Calculated properties

cubic La2O3 in Ia-3 by r2SCANh => calculated minimum direct band gap 4.85 eV; vs observed: La2O3 (C-form, Ia-3): optical gap 5.6 eV (film, onset of strong absorption, UV absorption edge)
2H-MoSe2 in P63/mmc by LDA => G_iso 40.1 GPa, orientation-averaged Young's modulus 96.2 GPa, polycrystalline Poisson's ratio ν 0.201, second-order elastic constant C11 196 GPa, second-order elastic constant C12 45.0 GPa, second-order elastic constant C13 13.2 GPa; vs observed: C11 191 GPa (single crystal, micro-Brillouin light scattering), C12 49 GPa (single crystal, micro-Brillouin light scattering)
c-trizirconium tetranitride by LDA => calculated band gap Eg 0.79 eV; vs observed: band gap 1.6 eV (cubic Th3P4 type, direct; spectroscopy combined with theory, soft X-ray spectroscopy)
Lu5Si3 in P6_3/mcm by PET-OMat (a learned potential that was trained on PBE), at its own relaxed structure and not DFT's => average volume per atom 22.6 Å³ per atom; vs observed: volume 22.35 Å³/atom (diffraction)
KO6Te2Y in Pnma, r2SCAN-optimized structure by r2SCAN with independent particles and HSE06's gap, where absorption reaches 1 per μm => calculated optical band gap 4.61 eV
TiOCl in Pmmn by r2SCAN+D3 => G_iso 27.8 GPa, orientation-averaged Young's modulus 68.2 GPa, polycrystalline Poisson's ratio ν 0.226, second-order elastic constant C11 85.6 GPa, second-order elastic constant C12 28.7 GPa, second-order elastic constant C13 19.2 GPa
Cr2O8Sr3 in R-3m by HSEsol => calculated minimum direct band gap 2.28 eV
3R-zirconium(II) chloride in R3m by BLYP (remark: it relaxed far from the starting structure) => calculated minimum direct band gap 1.48 eV
Rh2Si in Pnma by r2SCAN-L => formation energy -0.64 eV/atom
thio-LISICON Li4GeS4 by r2SCAN0 => formation energy -1.27 eV/atom
Cs2O12TeW3 in P6_3 by PBE+U => compression modulus 47 GPa
YAg2 in I4/mmm by SCAN => unit cell dimension a 3.701 Å, lattice parameter c 9.176 Å; vs observed: a = 3.701, c = 9.201 Å (MoSi2 type)